DFT results

compound  symmetry  case  functional  computed band gap [eV]  measured
(SF3)(BF4)  R3m  -  PBE+D3  5.23  -
LiSrBi  Pnma  -  DFT (r2SCAN)  0.97  -
Cs2ThCl6  P-3m1  start: r²SCAN  GW (G₀W₀@r²SCAN)  7.91  -
LiMgN  P3m1  -  DFT (r2SCAN)  2.74  LiMgN (alloy, Fm-3m): band gap = 3.3 eV
LuZnSi  P$\bar{6}$m2  -  DFT (r2SCAN)  0.00  -
PbSn$_{2}$Br$_{2}$F$_{4}$  C2/m  -  r²SCAN+rVV10  2.88  -
Li$_{2}$Ba$_{2}$Ir$_{2}$O$_{9}$  P$\bar{3}$m1  -  DFT (r2SCAN)  0.66  -
SrNi$_{5}$GeSi$_{2}$  Cmcm  ISPIN = 1  DFT (r2SCAN)  0.00  -
BaAl(BO$_{3}$)F$_{2}$  P$\bar{6}$2c  -  hybrid DFT (HSE06)  8.30  optical gap = 7.52 eV (UV absorption edge)
AgHg4O4F  C2/c  -  hybrid DFT (HSE06)  2.00  -
CuU$_{3}$N$_{6}$  P2$_{1}$/m  -  DFT (r2SCAN)  0.16  -
RhNbI$_{7}$  C2/m  -  hybrid DFT (HSE06)  0.94  -
CsInSnCl6  Pna21  -  DD-RSH-CAM with spin-orbit coupling  5.93  -
GaGe$_{2}$As  Pmm2  -  hybrid DFT (HSE06)  0.80  -
CsCo2FeO6  I-42d  -  r²SCAN+U  1.85  -
TaWS$_{4}$  Pm  -  r²SCAN+rVV10  0.00  -